Benchmark for Mg2B2O5 (P21/c)

Volume
- calculated, r2SCAN meta-GGA: 9.48 Å³/atom
- calculated, PBE0: 9.51 Å³/atom
- expt.: 9.51 Å³/atom (diffraction)

Density
- calculated, PBE0: 2.91 g/cm³
- calculated, r2SCAN meta-GGA: 2.91 g/cm³
- expt.: 2.91 g/cm³ (suanite, measured specific gravity)